Calculated properties

Within GAM, As1 Rh4 Sb3 Zr4 (P-43m) is found to have a compression modulus of 125 GPa.
Within PET-OMat-S (machine-learned potential), Hf6RuS (P-1) is found to have a compression modulus of 123 GPa.
Within r2SCAN meta-GGA, CaCuO2 (P4/mmm) is found to have a compression modulus of 138 GPa. In experiments on CaCuO2 (P4/mmm), the bulk modulus is 96 GPa.
Mo1 O8 Tl2 W1 (Immm) was studied in MACE-MPA-0 (machine-learned potential), where its compression modulus equals 138 GPa.
Within PET-OMat-S (machine-learned potential), Ta11NbCr4 (Pm-3m) is found to have a compression modulus of 191 GPa.
Cu2C2N2SeS (Cm) was studied in PET-OMAD-S (machine-learned potential), where its compression modulus equals 49 GPa.
Hf2 In3 Mg1 (P4/mmm) was studied in PET-OMAD-S (machine-learned potential), where its compression modulus equals 70 GPa.
Ag4 Fe2 S1 Se7 Sn2 (Pm) was studied in PET-OMat-S (machine-learned potential) (remark: not the ground state), where its compression modulus equals 46 GPa.
Al4 Ba1 O8 Sr1 (P1) was studied in DFT (PBEsol), where its compression modulus equals 81 GPa.
Ga1 In4 P1 Sb4 (Cm) was studied in DFT (PBEsol), where its compression modulus equals 48 GPa.
Within r2SCAN meta-GGA, Co2 Hf3 Zr1 (Pmc2_1) is found to have a compression modulus of 135 GPa.
As1 Bi6 P1 Sc8 (Immm) was studied in PET-MAD-S 1.6 (machine-learned potential), where its compression modulus equals 63 GPa.
N3 Nb1 Zr3 (Cmcm) was studied in PET-OMat-S (machine-learned potential), where its compression modulus equals 210 GPa.
Br6 Cs1 Li1 Te1 (P312) was studied in SevenNet-l3i5+D3(BJ) (machine-learned potential), where its compression modulus equals 11 GPa.
K2 Pb1 Se1 Te1 (P2_1/m) was studied in DFT (PBEsol), where its compression modulus equals 14 GPa.
Within SevenNet-0 (machine-learned potential), La5 P4 S1 (I4/mmm) is found to have a compression modulus of 70 GPa.
MgSeO4 (I-4) was studied in DFT-LDA, where its compression modulus equals 11 GPa.
Al1 Ba1 Ga3 (I4mm) was studied in MACE-MPA-0 (machine-learned potential), where its compression modulus equals 48 GPa.
N2 O1 Sn1 Ti4 (P-6m2) was studied in DFT (PBEsol), where its compression modulus equals 192 GPa.
Ca1 Sn2 Te3 (P-3m1) was studied in MACE-MPA-0 (machine-learned potential), where its compression modulus equals 37 GPa.
Within DFT (PBEsol), SrCa2Mg2Ga2 (R-3m) is found to have a compression modulus of 31 GPa.
La1 O1 Sn1 (P4/nmm) was studied in r2SCAN meta-GGA, where its compression modulus equals 66 GPa.
C2 N1 O1 Zr4 (Cmmm) was studied in DFT (PBEsol), where its compression modulus equals 241 GPa.
Cd2SiGePAs3 (P1) was studied in PET-MAD-S 1.6+D3(BJ) (machine-learned potential), where its compression modulus equals 68 GPa.
Within DFT (PBEsol), C1 Ga1 Hf1 Ta1 (P-3m1) is found to have a compression modulus of 176 GPa.
Within DFT (PBEsol), Cu2 Ga3 Ni1 Sc2 Zr1 (Amm2) is found to have a compression modulus of 123 GPa.
Zr6RuTe2 (P-62m) was studied in DFT (PBEsol), where its compression modulus equals 126 GPa.
Within DFT (PBEsol), C2 Ge1 In1 Ti4 (P-6m2) is found to have a compression modulus of 152 GPa.
Ti2Ni12AlGa (I4/mmm) was studied in PET-OMat-S (machine-learned potential), where its compression modulus equals 186 GPa.
Within MACE-MPA-0+D3(BJ) (machine-learned potential), La3 Lu1 O9 Y2 (P3m1) is found to have a compression modulus of 96 GPa.
Within DFT (PBEsol), Co3AlSi5 (C2/c) is found to have a compression modulus of 180 GPa.
Within PET-OMat-S (machine-learned potential), C2 Cu1 Ni1 S4 Sb4 (Cm) is found to have a compression modulus of 62 GPa.